First-principles data

| crystal | symmetry | system | method | result | observed |
|---|---|---|---|---|---|
| SrHgMo2O8 | #82 | - | r²SCAN+rVV10 | volume 13.6 Å³ per atom | - |
| Sr7PtSn8O24 | #99 | - | a learned potential, quasi-harmonic to first order, on a structure that the potential relaxed and DFT didn't | thermal expansion along c at 300 K by a learned potential 6.4 10⁻⁶/K | - |
| HfW2B3 | #63 | (1 1 3) surface plane | r²SCAN | work function 4.38 eV | - |
| Cs2TlBiSe3 | #2 | - | r²SCAN+rVV10 | theoretical least direct gap 1.92 eV | - |
| MgPdTe | F-43m | - | PBEsol | net moment 0.00 μB per atom | - |
| FeNiSi2 | #4 | - | r²SCAN | shear modulus 127 GPa; Young's modulus 314 GPa | - |
| WNiPt | P21/m | - | r²SCAN | volume 13.8 Å³ per atom | - |
| CrTiN2 | #141 | - | revTPSS | volume 9.1 Å³ per atom | - |
| Y3NiPd | C2/m | - | r²SCAN | largest atomic moment 0.09 μB; magnetisation 0.05 T; size of the spin polarisation at Fermi level 13 %; lead of parallel spins over the best other order 11 meV per magnetic atom | - |
| La6ZnSnN2 | #225 | - | r²SCAN | bulk modulus 71 GPa | - |
| NiPt6Zn2 | #12 | (3 1 0) surface plane, slab: large | r²SCAN | adsorption energy of H by r2SCAN -0.61 eV; adsorption energy of O by r2SCAN 0.78 eV; adsorption energy of H less that of O by r2SCAN -1.38 eV | - |
| orthorhombic perovskite BiInO3 | #33 | - | r²SCAN | volume 14.2 Å³ per atom | volume = 13.99 Å³/atom (diffraction) |